Calculated properties

Experiment gives Co2P (Pnma) a = 5.646, b = 3.513, c = 6.608 Å (diffraction, on the paper's own axes) and a density of 7.55 g/cm³ (X-ray). Calculations on Co2P (Pnma) with PBEsol yield a lattice constant a of 5.410 Å, a unit-cell edge length b of 3.468 Å, a c-axis lattice parameter of 6.526 Å, a D$_{calc}$ of 8.073 g/cm3, an avg. NN distance r$_{NN}$ of 2.161 Å and a shortest interatomic contact of 2.124 Å. In the lab, BaGeF6 (R-3m) shows a = 7.3, c = 7.11 Å (BaSiF6 type) and a density of 4.56 g/cm³. Calculations on barium fluorogermanate (R$\bar{3}$m, rhombohedral) with PBE yield a lattice constant a of 7.497 Å, a c-axis lattice parameter of 7.219 Å, a D$_{calc}$ of 4.592 g/cm3, an avg. NN distance r$_{NN}$ of 1.964 Å and a shortest interatomic contact of 1.835 Å. With PBE, we obtain for GeSi$_{3}$ (C2, monoclinic) a lattice constant a of 9.520 Å, a unit-cell edge length b of 6.744 Å, a c-axis lattice parameter of 6.740 Å and a conventional unit-cell parameter β of 134.9 deg. Calculations on SnGe$_{3}$Si$_{8}$ (P3m1, trigonal) with PBEsol yield a lattice constant a of 3.928 Å and a c-axis lattice parameter of 19.54 Å. Calculations on Ge substituting for Al (8-fold site) in MnNi3Al4 (P4/mmm) (6.25% Ge) with PBEsol yield a lattice constant a of 2.820 Å, a c-axis lattice parameter of 12.02 Å, an average of the 8 shortest interatomic distances from the doping site of 2.456 Å and a per-atom volume change ΔV/V$_{0}$ of 0.106 %. With r2SCAN, we obtain for phosphorus-site germanium in In$_{2}$Al$_{2}$PSb$_{3}$ (R3m, rhombohedral) (substitution level 1/4) a lattice constant a of 4.355 Å, a c-axis lattice parameter of 43.67 Å, an average of the 4 shortest interatomic distances from the doping site of 2.578 Å and a per-atom volume change ΔV/V$_{0}$ of 0.197 %. With PBEsol, we obtain for copper-site cobalt in Ni$_{3}$Cu$_{3}$Sn$_{2}$ (P$\bar{6}$m2, hexagonal) (16.7% Co doping) a lattice constant a of 5.304 Å, a c-axis lattice parameter of 4.233 Å, an average of the 12 shortest interatomic distances from the doping site of 2.624 Å and a per-atom volume change ΔV/V$_{0}$ of -1.164 %. With PBE+D3(BJ), we obtain for antimony-site lead in antimony selenide iodide (Pnma, orthorhombic) (12.5% Pb doping) a lattice constant a of 8.661 Å, a unit-cell edge length b of 4.097 Å, a c-axis lattice parameter of 10.47 Å, an average of the 5 shortest interatomic distances from the doping site of 3.094 Å and a per-atom volume change ΔV/V$_{0}$ of 0.692 %. With PBEsol, we obtain for CdZnO$_{2}$ (P3m1, trigonal) a lattice constant a of 3.374 Å and a c-axis lattice parameter of 16.81 Å. Calculations on Bi2Sb2Te5Se (P1) with PBE yield a lattice constant a of 4.347 Å, a unit-cell edge length b of 7.527 Å and a c-axis lattice parameter of 10.91 Å. With LDA, we obtain for niobium-site hafnium in potassium niobium oxide (Pm, monoclinic) (doped at 1 in 6, biaxially strained by +2.25% in the (001) plane) a lattice constant a of 3.929 Å, a unit-cell edge length b of 4.036 Å, a c-axis lattice parameter of 4.036 Å, an average of the 6 shortest interatomic distances from the doping site of 2.074 Å and a per-atom volume change ΔV/V$_{0}$ of 1.042 %. With rVV10, we obtain for germanium(II) iodide (R$\bar{3}$m, rhombohedral) a lattice constant a of 4.288 Å, a c-axis lattice parameter of 20.78 Å, a D$_{calc}$ of 4.915 g/cm3, an avg. NN distance r$_{NN}$ of 3.056 Å and a Ge–neighbour distance averaged over the 6 closest atoms of 3.056 Å. Calculations on Zn$_{2}$PBr (P3m1, trigonal) with r2SCAN yield a lattice constant a of 3.983 Å and a c-axis lattice parameter of 6.982 Å. With r2SCAN, we obtain for Ta substituting for Ti in HfTiGe2Si2 (F222) (1 in 6) a lattice constant a of 5.022 Å, a unit-cell edge length b of 8.623 Å, a c-axis lattice parameter of 8.813 Å, an average of the 10 shortest interatomic distances from the doping site of 2.801 Å and a per-atom volume change ΔV/V$_{0}$ of 0.000 %. Calculations on Al$_{4}$AsP$_{3}$ (P$\bar{4}$3m, cubic) with PBE yield a lattice constant a of 5.561 Å. With LDA, we obtain for indium-site tin in Sc$_{3}$InN$_{4}$ (Cmmm, orthorhombic) (substitution level 1/4) a lattice constant a of 6.283 Å, a unit-cell edge length b of 8.971 Å, a c-axis lattice parameter of 3.166 Å, an average of the 6 shortest interatomic distances from the doping site of 2.219 Å and a per-atom volume change ΔV/V$_{0}$ of -0.402 %.